Computed values

Calculations on CaGeO3 [Cmcm] with r2SCAN+rVV10 yield a cell volume per atom of 10.3 A^3/atom. Experiment gives CaGeO3 (Pnma) a volume of 10.32 Å³/atom (diffraction). With HSEsol, we obtain for InGe26Te27 [Fm-3m] (no spin) a formation energy from the elements of -0.05 eV per atom. With GW (G0W0@r2SCAN), we obtain for Lu3Al5O12 [Ia-3d] (start: r²SCAN) a theoretical band gap of 7.72 eV. Measurements on Lu3Al5O12 (Ia-3d) find a band gap of 7.0 eV (garnet). With r2SCAN+rVV10, we obtain for the (301) face of cesium lead telluride Cs2Pb2Te3 [No. 199] an E_surf of 0.24 J/m². With DFT (r2SCAN), we obtain for intermetallic Zr2VRe3 (10-12) [No. 194] a work function Φ of 3.93 eV. Calculations on the (010) surface of Pb16FeZr15O48 [P1] with DFT (r2SCAN) (remark: may be polar) yield an E_surf of 0.96 J/m². Calculations on Ag8RuSb7S8 [No. 1] with r2SCAN+rVV10 yield a theoretical band gap of 0.21 eV. With PBE0, we obtain for the silver hafnium oxide AgHf7O16 [No. 1] a cell volume per atom of 11.2 A^3/atom. Calculations on Li2SrI4 [Pnma] with hybrid DFT (HSE06) yield a theoretical lowest direct bandgap of 4.24 eV. Calculations on the sodium gadolinium bromide NaGdBr4 [No. 13] with r2SCAN+rVV10 yield a B0 of 21 GPa. With DFT (r2SCAN), we obtain for PbMoO2 [C2/m] a shear modulus of 27 GPa and an elastic modulus of 75 GPa. With hybrid DFT (HSE06), we obtain for YZnPO [No. 166] a theoretical band gap of 2.07 eV.